| Compound | Space group | Case | Functional | Remark | Result | measured |
|---|---|---|---|---|---|---|
| MgHf2Zr | P4mm | (110) surface, 8.8 Å film | PBEsol | - | work function 3.80 eV | - |
| FeGaMnNi5 | #38 | - | r²SCAN | doubtful | transverse speed of sound in a polycrystal 2.804 km/s; elastic Debye temperature 415.2 K | - |
| CrHfN4Zr2 | #119 | neutral Zr-on-Hf antisite defect, 32-atom cell, from the pure elements | PBEsol | - | formation energy 0.00 eV | - |
| B4Pr | #127 | - | r2SCAN+SOC | - | magnetic moment 0.41 μB/atom | saturation moment per atom 0.42 μB (magnetization) |